First-principles data

compound & symmetry & system & functional & volume [Å³ per atom] & lab value \\
\hline
Cs2Pd3Se4 & Fmmm & - & rev-vdW-DF2 & 28.9 & - \\
CaCo2SiPb & I4mm & - & DFT (r2SCAN) & 17.9 & - \\
Pb1 S2 Te2 Zn3 & #160 & - & PET-OMat-S (machine-learned potential) & 27.7 & - \\
C2 Si1 Ti1 & #160 & -1% equibiaxial strain in (0001) & DFT-PBEsol & 11.4 & - \\
Ge1 Hf1 O8 Sn2 & #35 & - & DFT-PBEsol & 11.6 & - \\
potassium indium chloride KInCl3 & #146 & -1% equibiaxial strain in (0001) & DFT (r2SCAN) & 31.6 & - \\
Ga3 N1 Sb2 & #8 & - & DFT-PBEsol & 21.5 & - \\
lithium zinc gallium selenide LiZn2GaSe4 & #121 & - & MACE-MPA-0 (machine-learned potential) & 23.8 & - \\
hafnium zirconium iridium arsenide Hf3ZrIr4As4 & #215 & - & DFT (r2SCAN) & 19.0 & - \\
S1 Se1 Zr1 & #11 & +1.5% equibiaxial strain in (100) & rVV10 & 25.3 & - \\
Bi6 O8 S1 & #148 & - & optPBE-vdW & 18.4 & - \\
Cl1 Cs3 I2 & #164 & - & DFT-PBEsol & 50.1 & - \\
Y2PtAg & Amm2 & - & DFT-PBEsol & 22.5 & - \\
Ge1 Si3 Ti3 W1 & #6 & - & PET-OMat-S (machine-learned potential) & 15.2 & - \\
Ac4 Br1 Cl1 N2 O2 & #8 & - & DFT (r2SCAN) & 24.1 & - \\
BaAl2Si2O8 & P-3 & - & MS0 & 14.7 & BaAl2Si2O8 (P21/c): volume = 14.35 Å³/atom (diffraction) \\
Au2AgGa & P4/mmm & - & DFT (r2SCAN) & 17.4 & - \\
gold arsenide AuAs & #63 & - & DFT (r2SCAN) & 21.6 & - \\
Ga3AlPSb3 & R3m & - & DFT-PBEsol & 26.5 & - \\
monoclinic Nb6C5 & #12 & - & DFT (r2SCAN) & 12.2 & volume = 12.00 Å³/atom (diffraction) \\
chromium tin germanide CrSnGe & #107 & - & hybrid DFT (HSE06) & 15.9 & - \\
tin platinum sulfide SnPtS4 & #10 & - & PET-OMAD-S (machine-learned potential) & 19.8 & - \\
B1 Mg3 N3 & #123 & initial space group P4/mmm & DFT-PBEsol & 10.7 & B1 Mg3 N3 (P63/mmc): volume = 12.46 Å³/atom (diffraction) \\
Y2AgAu & Fm-3m & - & PET-OMAD-S (machine-learned potential) & 22.5 & - \\
LaRh2Pd4 & I4/mmm & - & MACE-MPA-0 (machine-learned potential) & 17.6 & - \\
Br5 Cl1 I2 Pt2 & #8 & - & r2SCAN+D3(BJ) & 27.7 & - \\
Cu1 Ga1 S1 Se1 & #9 & - & HSEsol & 19.8 & - \\
indium gallium antimonide InGa4Sb5 & #160 & under an applied pressure of 4.5 GPa & DFT-PBEsol & 27.5 & - \\
intermetallic RhAl & #67 & - & DFT-PBEsol & 13.7 & - \\
S1 Se3 Zn4 & #156 & -1% equibiaxial strain in (0001) & Stillinger-Weber (force field) & 21.8 & - \\
barium gallium oxide BaGa2O4 & #40 & - & DFT (r2SCAN) & 15.8 & - \\
SrZrO3 & Imma & - & DFT-PBEsol & 13.7 & SrZrO3 (Pnma): volume = 13.79 Å³/atom (diffraction) \\